Simulation summary

SevenNet-0 (machine-learned potential) predicts that Ca3PCl3 perovskite has a volume of 26.8 Å^3/atom. Measurements on it find a volume of 26.22 Å³/atom (diffraction).
PBE+D3 predicts that KS (P-62m) has a volume of 30.7 Å^3/atom.
SevenNet-l3i5 (machine-learned potential) predicts that In2NSb (P3m1) has a volume of 24.9 Å^3/atom.
DFT (r2SCAN) predicts that SrC2N2Se2 (C2/c) has a volume of 20.9 Å^3/atom.